Simulation summary

r2SCAN+rVV10 run on TlHf2Se6 (Immm, orthorhombic) finished: D_calc = 7.79 g/cc, energy relative to competing phases = 12 meV per atom, cohesive energy = 4.66 eV per atom, density of states at the Fermi level = 0.07 per eV per atom
HSE06 run on LiHF2 (R-3m) finished: computed Eg = 10.68 eV
r2SCAN+rVV10 run on cadmium diphosphide (I4122, tetragonal) finished: atomic volume = 22.0 Å3/atom [experimental value: CdP2 (Pna21): volume 23.07 Å³/atom (diffraction)]
vdW-DF3-opt2 run on TlOCl (Pmmn) finished: ΔEf = -0.81 eV per atom
r2SCAN+rVV10 run on TlNbS2 (P-6m2, hexagonal) finished: D_calc = 7.38 g/cc, energy relative to competing phases = -7 meV per atom, cohesive energy = 4.89 eV per atom, density of states at the Fermi level = 0.39 per eV per atom
r2SCAN run on LiZnIn (P-6m2, hexagonal) finished: magnetic moment per atom = 0.00 μB/atom
r2SCAN run on potassium peroxide (Cmce, orthorhombic) finished: magnetic moment per atom = 0.00 μB/atom
HSE06 run on barium squarate (C2/m, monoclinic) finished: computed Eg = 3.83 eV